DFT results

At the DFT (PBE) level, the In₂MgN₂(112̄0) surface (R3̄m) (8.3 Å film) shows an ionisation energy of 4.19 eV.

According to rSCAN, Ge_Ga (next to 1 Ga, 1 S and 2 Te) in a sheet of ordered GaTe₀.₅Se₀.₂₅S₀.₂₅ (12.5% Ge) has a work function Φ of 3.91 eV.

At the HSE06@PBE level, ordered Ga₀.₆₂₅Al₀.₃₇₅As (P3m1) shows a calculated widest band gap in the vicinity of the Fermi level of 1.521 eV and a calculated occupied-unoccupied gap of 1.521 eV.

According to DFT (PBEsol), CsNC (Amm2) has a unit-cell parameter a of 3.986 Å, a unit cell dimension b of 5.749 Å and a lattice parameter c of 6.421 Å.

According to DFT (PBE), the (010) surface of Ba2LaTaO6 (C2/m) (9.1 Å film) has a calculated smallest direct gap of 2.273 eV.

According to DFT (PBEsol), a sheet of MoW3S4Te4 (remark: doubtful) has an ionisation energy of 5.73 eV.

At the DFT (PBE) level, cubic double perovskite caesium silver indium bromide shows a volume of 35.6 A^3/atom.

According to SevenNet-0 (machine-learned potential), Rb₂Sb₂Al₂O₇ (P3̄m1) has a heat of formation of -2.19 eV atom⁻¹.

At the optB88-vdW level, a 2D sheet of TiZnSb₂ (R3m) (1 layer) shows a calculated smallest direct gap of 0.890 eV.

At the PET-MAD-S 1.6 (machine-learned potential) level, the alpha-molybdenum digermanide(001) surface (12.8 Å film) shows a surface energy of 2.54 J/m^2.

In the lab, PtSe2 (P-3m1) shows a volume of 20.18 Å³/atom (diffraction). At the DFT (LDA) level, sudovikovite (platinum(IV) selenide) (remark: doubtful: it relaxed to a cell whose proportions differ from the given one's by over 8%) shows a volume of 19.2 A^3/atom.

At the AM05 level, In₃PAs₂ (Imm2) (remark: doubtful: it includes the strain energy of another functional's geometry) shows a heat of formation of -0.21 eV atom⁻¹.